Simulation summary

r2SCAN+D3(BJ) gives monoclinic GaSe (C2/m) an average volume per atom of 24.7 Å³ per atom. In the lab, GaSe (P63/mmc) shows a volume of 24.13 Å³/atom (diffraction). r2SCAN gives hexagonal NbRuPd (P63/mmc) an average volume per atom of 15.4 Å³ per atom. r2SCAN-L gives B4 MgSe ((11-20)-plane biaxial strain: +3.6%, cell clamped out of plane) a strain energy of 22.41 meV/atom and a half-trace of the in-plane stress tensor (compression negative) of 3.614 GPa. PBEsol gives Nb3Ru6Mn2Fe (Immm) a spin polarization P close to the Fermi level of 28.01 %, an isotropic shear modulus μ (Hill approximation) of 99.56 GPa, a Hill-averaged Young's modulus of 262.8 GPa, a max. Γ phonon freq. (computed cell) of 255.0 cm⁻¹, a max. atomic spin moment ms of 3.428 Bohr magnetons and a mixing energy relative to NbRu2Fe and NbRu2Mn in the Fm-3m structure of 0.573 meV/atom. HSE06 gives rhombohedral MoNb2S6 (R-3) a calculated band gap of 0.00 eV. DD-RSH-CAM predicts that tetragonal GaAl2N3 (P4/nmm) ((110) in-plane biaxial strain of -1.2%) has a calculated minimum vertical band gap of 4.428 eV. In experiments on GaAl2N3 (alloy, P63mc), the band gap is 4.87 eV (film, optical transmittance and reflectance). GFN1-xTB (tight binding) predicts that tetragonal SnSi11 (P-4m2) has a lowest zone-centre optic mode frequency (negative when imaginary) of 50.86 cm⁻¹. SevenNet-l3i5 (machine-learned potential) gives GaPV2O8 (C2/m) an isotropic shear modulus μ (Hill approximation) of 30.27 GPa, a Hill-averaged Young's modulus of 81.61 GPa, a Poisson's ratio (Hill) of 0.348, a longitudinal wave velocity of the polycrystalline aggregate of 5.663 km s⁻¹, a polycrystalline shear wave velocity of 2.733 km s⁻¹ and a Debye characteristic temperature from elastic data of 407.7 K.